[r2SCAN+SOC] FeSi-type AuBe: V/N = 12.8 Å^3/atom [experiment: volume 12.71 Å³/atom (diffraction)]
[HSEsol] BaMgCu2 [C2/m]: computed electronic band gap = 0.00 eV